DFT results

- NbVN [P31m]: MACE-MPA-0 (machine-learned potential) formation energy -0.9 eV per atom
- PbTe [P6₃/mmc], +1.6% strain along [112̄0], no Poisson relaxation: r2SCAN lowest optical phonon at the zone centre (negative if imaginary) -34.99 cm⁻¹
- Ca₂CdZnSe₂S₂ [C2]: PBEsol (remark: without LO-TO splitting) highest zone-center phonon frequency 283 cm⁻¹
- IrIn₆ [P4/mmm], biaxial ε_∥ = -1.5%, (110) plane: PET-MAD-S 1.6 (machine-learned potential) lowest optical phonon at the zone centre (negative if imaginary) 31.94 cm⁻¹
- PtIn₄ [Pm3̄m], lattice fixed to that of CoIn₄: HSEsol calculated band gap 0.0 eV
- SnSiGe₂ [Fmm2], biaxial ε_∥ = +1.5%, (010) plane: PBEsol volume 27 Å³ per atom
- Mg₂Zr₃O₈ [C2/m]: HSE06 calculated smallest direct gap 5.699 eV
- IrRh₂P₃I₅Cl [Cm]: HSE06+D3(BJ) energy of mixing from Rh3P3I5Cl and Ir3P3I5Cl in the P31m structure -1.639 meV/atom
- SrAuSb [P6̄m2]: MACE-MPA-0 (machine-learned potential) (remark: without LO-TO splitting) highest zone-center phonon frequency 144 cm⁻¹
- Ti₂TaW₃ [Cmmm]: revTPSS density of states within about 0.2 eV of the Fermi level 1.317 states/eV per atom
- Cu₅AuIn₂ [I4/mmm]: PBEsol bulk modulus 135 GPa
- Li₂HgSiSe₂Te₂ [Fmm2], +1.2% [010]/[100] shear strain: r2SCAN lowest optical phonon at the zone centre (negative if imaginary) 20.92 cm⁻¹
- Al₃BN₂Sb₂ [P3m1]: MACE-MPA-0 (machine-learned potential) (remark: without LO-TO splitting) highest zone-center phonon frequency 745 cm⁻¹
- Sr2AgCuS4 [C2/m]: HSE12 calculated smallest direct gap 1.442 eV
- zinc-blende MgSe, biaxial ε_∥ = -2.25%, (110) plane: HSE06 calculated band gap 3.6 eV [lab value: unstrained MgSe (zincblende, F-43m): band gap 4.0 eV]
- CuIn3As2S2 [P-4m2]: HSE12s (remark: without LO-TO splitting) highest zone-center phonon frequency 302 cm⁻¹
- Fe₆ZnGe [P4/mmm]: OFR2 density of states within about 0.2 eV of the Fermi level 0.435 states/eV per atom, spin polarisation near the Fermi level -44.25 %, largest spin moment on one atom 2.511 μB
- Ga₃In₂Bi₅ [I4̄m2], biaxial ε_∥ = +1.6%, (100) plane: LDA volume 34 Å³ per atom
- Sn2Bi2Te4S [Cm]: r2SCAN mean distance from Te to its 4 nearest neighbours 3.116 Å, mean distance from S to its 4 nearest neighbours 2.921 Å
- L12 PtPd₃: HSE06 lowest optical phonon at the zone centre (negative if imaginary) 133.7 cm⁻¹
- BaSrTa₄O₁₂ [P2/m]: optB88-vdW (remark: doubtful: it includes the strain energy of another functional's geometry) formation energy -3.3 eV per atom
- K2PdClBr3 [Amm2]: r2SCAN volume 33 Å³ per atom
- NiAlP [F4̄3m]: HSE06 (remark: doubtful: it includes the strain energy of another functional's geometry) formation energy -0.6 eV per atom
- Zr₂SnGeO₈ [Cmmm]: vdW-DF3-opt2 volume 12 Å³ per atom
- c-TiS₂: PBEsol volume 19 Å³ per atom [lab value: TiS2 (C2/m): volume 39.12 Å³/atom (diffraction)]
- Ba₂IrCu [R3m], at p = 0.5 GPa: r²SCAN+D3(BJ) density of states within about 0.2 eV of the Fermi level 0.442 states/eV per atom
- Ca₃S₂Te [P3̄m1]: PBEsol volume 25 Å³ per atom
- Ca₄MgSe₅ [R3̄m]: PBEsol elastic Debye temperature 336.8 K
- AuInSn₂ [P4/mmm]: r2SCAN volume 24 Å³ per atom
- ScLu2AlO6 [C2/m]: MACE-MPA-0 (machine-learned potential) shear modulus (Hill average) 38.37 GPa, Young's modulus (Hill average) 107.1 GPa, Poisson's ratio (Hill average) 0.395, longitudinal speed of sound in a polycrystal 5.389 km/s, transverse speed of sound in a polycrystal 2.244 km/s, elastic Debye temperature 336.9 K
- rock-salt PbS: r2SCAN lattice constant a 5.975 Å, density 7.452 g/cm³, mean distance to the nearest neighbour 2.987 Å [lab value: a = 5.936 Å (halite, 298 K), density 7.58 g/cm³ (galena, 298 K, approximate)]
- HfZr₂ [P6/mmm], biaxial ε_∥ = -1%, (0001) plane: AM05 (remark: without LO-TO splitting) highest zone-center phonon frequency 174 cm⁻¹